When SrCd6ZnAg3 [#38] (at 2 GPa) is calculated with HSEsol+SOC, the calculated VBM–CBM gap is 0.00 eV. When CuAl6 [I4/mmm] is calculated with SevenNet-0 (machine-learned potential), the atomic volume is 15.7 Å³ per atom. We ran DFT (PBEsol) on LiSc4Ir2 [#166] and found that its calculated VBM–CBM gap is 0.00 eV. When AgZnTe2 [#39] is calculated with BEEF-vdW (remark: doubtful: it includes the strain energy of another functional's geometry), the formation energy per atom is -0.14 eV/atom. We ran r2SCAN meta-GGA on FeCo4Ni8 [#12] (at 6 GPa) and found that its calculated VBM–CBM gap is 0.00 eV. We ran HSE06 hybrid DFT on Hf2Ta7C6 [#1] (remark: doubtful: it includes the strain energy of another functional's geometry) and found that its formation energy per atom is -0.83 eV/atom. When InPO4 [#180] is calculated with WC, the min. optical phonon freq. at Γ (imag. as negative) is -120.9 cm⁻¹. When cubic KNbO3 (-0.5% uniaxial strain along [001]) is calculated with MACE-MPA-0 (machine-learned potential), the atomic volume is 13.3 Å³ per atom. Experimentally, unstrained KNbO3 (P4mm) has a volume of 12.98 Å³/atom (diffraction). When Co6BSiGe [#174] (no spin) is calculated with DFT (PBEsol), the atomic volume is 10.0 Å³ per atom. We ran PBEsol+DMFT on cubic CsMnCl3 (-1.5% biaxial strain in the (001) plane) and found that its max. long-lived d moment (PM state) is 4.837 μ_B and its instantaneous d-shell moment (maximum over sites) is 4.853 μ_B. We ran DFT (PBEsol) on Na2Bi2O2SSe [#35] (Cmm2 order) (remark: doubtful: it relaxed to a cell whose proportions differ from the given one's by over 8%) and found that its formation energy per atom is -0.96 eV/atom. We ran PBEsol+DMFT on ZrV2WN2 [#11] and found that its max. long-lived d moment (PM state) is 0.203 μ_B, its instantaneous d-shell moment (maximum over sites) is 1.848 μ_B and its mass enhancement factor is 1.200. When Ru3CoPt2Ni2 [Pmmm] is calculated with PET-OMat-S (machine-learned potential), the formation energy per atom is 0.08 eV/atom. We ran HSE06 hybrid DFT on HgZn2Cd2STe4 [#1] (P1 order with 56% unlike pairs) and found that its calculated VBM–CBM gap is 1.42 eV. When ordered Nb0.375Ta0.625 [#123] (on the lattice of V3Ta5) is calculated with r2SCAN-L (remark: doubtful), the imaginary refractive index (589 nm) is 2.941. We ran optB88-vdW on AgZrNO [#123] and found that its DOS within ~0.2 eV of E_F is 0.236 states/eV per atom and its ⟨v_F⟩ is 6.038 10⁵ m/s. When SrAuSe2 [C2/m] is calculated with HSE06 hybrid DFT, the calculated direct band gap is 1.539 eV. When Co4NiPt4Cu [Cm] (at 6 GPa) is calculated with HSE06 hybrid DFT, the calculated VBM–CBM gap is 0.00 eV. We ran MS2 on AlSiSbN4 [#146] (remark: doubtful: it includes the strain energy of another functional's geometry) and found that its formation energy per atom is -0.22 eV/atom. When LaScOSe2 [#129] is calculated with r2SCAN meta-GGA, the CBM effective mass is 0.46 m₀. We ran PET-OMAD-S (machine-learned potential) on MgScInAl [#47] and found that its min. optical phonon freq. at Γ (imag. as negative) is 130.7 cm⁻¹. We ran WC on Nb2Co [P-3m1] and found that its atomic volume is 15.1 Å³ per atom. When BaSrCo4O8 [#162] (on the lattice of BaSrFe4O8) is calculated with r2SCAN meta-GGA, the average nearest-neighbour interatomic distance is 1.980 Å and the average distance from the Co site to its 4 nearest neighbors is 1.860 Å. We ran r2SCAN0 on Ag2AlGaSe4 [I-4] and found that its calculated VBM–CBM gap is 2.78 eV.